ordered MoS0.6Se1.4 in Cm, no. 8 by r²SCAN+D3(BJ) -> average layer spacing d_avg 6.420 angstrom
Sn3Ge3Si2C4 in P1 by MACE-MPA-0 (machine-learned potential) (remark: doubtful: it relaxed to a cell whose proportions differ from the given one's by over 8%) -> cell volume per atom 17.2 Å³ per atom
MoPt9In2 in P4/mmm, no. 123, Zn replacing Pt (site 3 of 4), 1 in 18 by optB86b-vdW -> N(E) within ~0.4 eV of EF 0.597 states/eV per atom
Ba2MnNiAs2N in P1, no. 1 by r2SCAN (remark: doubtful) -> density 5.960 g/cm³, mean distance to the closest neighbouring atom 2.308 angstrom, mean nearest-neighbour distance of Ni 1.819 angstrom, mean nearest-neighbour distance of Mn 1.802 angstrom
Ba2SnTe3 in P-1, I substituting for Te (5-fold site), 1 in 18 by N12 (remark: doubtful) -> total magnetic moment per cell 0.005 μ_B, largest on-site spin moment 0.000 μ_B
ordered In2BiSe0.25S0.75 in C222, no. 21 by PET-OMat-S (machine-learned potential) -> highest Γ-point phonon frequency of the simulation cell 180.1 1/cm
CsHSe in R3m, no. 160, Te replacing Se, 1 in 16 by LDA -> calculated widest gap in the density of states around EF 2.273 eV, calculated HOMO-LUMO gap 2.273 eV
brannerite-type zinc metavanadate by HSE06 -> calculated band-gap energy 3.63 eV; vs observed: band gap = 2.09 eV (powder, diffuse reflectance)